GaAl2 (P-3m1); PW91; volume: 17.3 Å³ per atom
CaFeSi2O6 (#15), -2.25% uniaxial strain along [001]; PET-OMat-S (machine-learned potential); volume: 11.6 Å³ per atom [observed: unstrained CaFeSi2O6 (C2/c): volume = 11.27 Å³/atom (diffraction)]
zinc blende GaN (#216); DFT-PBE; volume: 11.8 Å³ per atom [observed: GaN (P63mc): volume = 11.52 Å³/atom (diffraction)]
TaWCo6 (#123); CHGNet 0.3.0 (machine-learned potential); volume: 11.9 Å³ per atom